Simulation summary

formula	symmetry	system	method	calculated band gap [eV]	measured
Mn6SnGeC2	P4/mmm, #123	-4.5% (001) biaxial strain	GGA-PBE	0.0	-
WTiC2	P3m1, #156	constrained to the WSiC2 lattice	GGA-PBE	0.0	-
LuYAl2O6	P4/mmm, #123	-	GGA-PBEsol	2.9	-
tetragonal zirconium(IV) oxide	-	-1.2% uniaxial strain parallel to [001]	GW (G₀W₀@PBE)	5.4	unstrained ZrO2 (tetragonal, P42/nmc): band gap = 5.8 eV
Si2GeSn	P3m1, #156	+3% biaxial (0001) strain at constant perpendicular cell length	HSE	0.0	-
LiGaSSe	I212121, #24	-	HSE	3.4	-
Hf2N2S	P63/mmc, #194	-4.5% (0001) biaxial strain	revPBE	0.9	-
nickel monoaluminide	C2/m, #12	-	LDA	0.0	NiAl (CsCl structure, Pm-3m): band gap = 0 eV (metallic, no gap)
MoCo3GeSi3	R3, #146	at 6 GPa	GGA-PBEsol	0.0	-
calcium difluoride	Pnma, #62	at 2.5 GPa	PBEsol+D3(BJ)	8.0	CaF2 (Fm-3m) at ambient pressure: band gap = 12.2 eV
Al2NP	R3m, #160	-	r²SCAN+rVV10	0.0	-
Sr2ZrTiO6	P4/mmm, #123	-	TPSS	1.9	-
wurtzite aluminium antimonide	P63mc, #186	-	LDA	0.8	AlSb (F-43m): band gap = 1.58 eV (indirect)
OsSbSe	P21/c	+2.4% biaxial strain in the (001) plane	HSE	1.7	-
hexagonal tungstia	P6/mmm, #191	-	r²SCAN	0.6	WO3 (P6/mmm): band gap = 2.81 eV (nanostructure, UV-vis diffuse reflectance)
Al3GaSe4	I422, #97	at 3 GPa	GGA-PBEsol	0.0	-